wurtzite indium arsenide; HSE06; calculated band gap: 0.5 eV [observed: InAs (wurtzite, P63mc): band gap = 0.48 eV (nanostructure, 10 K, polarized photocurrent spectroscopy)]
tetragonal Ge$_{2}$SiN$_{4}$ [I$\bar{4}$2d]; LAK; calculated band gap: 3.6 eV
LaNbO4 [P-4m2], at 12 GPa; GW (G₀W₀@PBE); calculated band gap: 2.3 eV [observed: LaNbO4 (monoclinic fergusonite, C2/c) at ambient pressure: band gap = 4.35 eV (powder, UV-vis diffuse reflectance)]
CdMgSSe [P3m1]; GW (G₀W₀@PBE); calculated band gap: 2.7 eV
monoclinic lutetium gallium aluminum oxide (Lu$_{2}$GaAlO$_{6}$) [Cm]; PBE0@PBE; calculated band gap: 4.8 eV
trigonal AlScBN$_{3}$ [P3m1], lattice parameters set to GaAlBN$_{3}$ values; PBE; calculated band gap: 2.8 eV
rhombohedral Ga$_{3}$NO$_{3}$ [R$\bar{3}$m], uniaxially strained by +1% along [11$\bar{2}$0]; HSE06@PBE; calculated band gap: 3.0 eV
hexagonal Na$_{2}$CO$_{3}$ (sodium carbonate) [P6$_{3}$/mmc], (0001) in-plane biaxial strain of +4.5%; WC; calculated band gap: 3.2 eV
monoclinic magnesium cadmium zinc oxide (MgCd$_{2}$ZnO$_{4}$) [Pm], (100) in-plane biaxial strain of +1.6%; HSE06@PBE; calculated band gap: 2.1 eV
monoclinic vanadium tin sulfide (VSnS$_{4}$) [P2/m]; PBE+D3(BJ); calculated band gap: 0.0 eV
trigonal titanium yttrium scandium oxide (Ti$_{2}$YScO$_{6}$) [P3m1], external pressure of 6 GPa; SCAN; calculated band gap: 0.0 eV
trigonal tungsten molybdenum sulfide (WMoS$_{4}$) [P$\bar{3}$m1]; HSE06@PBE; calculated band gap: 1.4 eV [observed: WMoS4 (alloy, P63/mmc): band gap = 1.4 eV (photoluminescence at ambient conditions)]
rhombohedral Cd$_{2}$SeTe [R$\bar{3}$m], (0001) in-plane biaxial strain of +2.4%; rSCAN; calculated band gap: 0.0 eV
monoclinic GaB$_{2}$N$_{2}$Sb [Cm]; r2SCAN; calculated band gap: 0.0 eV
trigonal Al$_{3}$NPSb [P3m1], uniaxially strained by +3% along [11$\bar{2}$0]; LDA; calculated band gap: 0.0 eV
orthorhombic GeBi$_{2}$S$_{2}$Te$_{2}$ [Imm2], external pressure of 1.5 GPa; PBE; calculated band gap: 0.0 eV